Simulation summary

We ran DFT (LDA) on Tl-site Sn in B2 MgTl (12.5% Sn) and found that its mean density of states in a window of roughly ±0.4 eV centred on EF is 0.394 states/eV per atom.
When LaFeO3 [Pm-3m] is calculated with DFT-PBE, the mean density of states in a window of roughly ±0.4 eV centred on EF is 0.461 states/eV per atom, the DOS spin polarization near EF is -61.35 % and the maximum site-projected spin moment is 2.385 μ_B. Experiment gives LaFeO3 (Pnma) an ordered moment of 3.77 μB (powder, for Fe, time-of-flight neutron diffraction).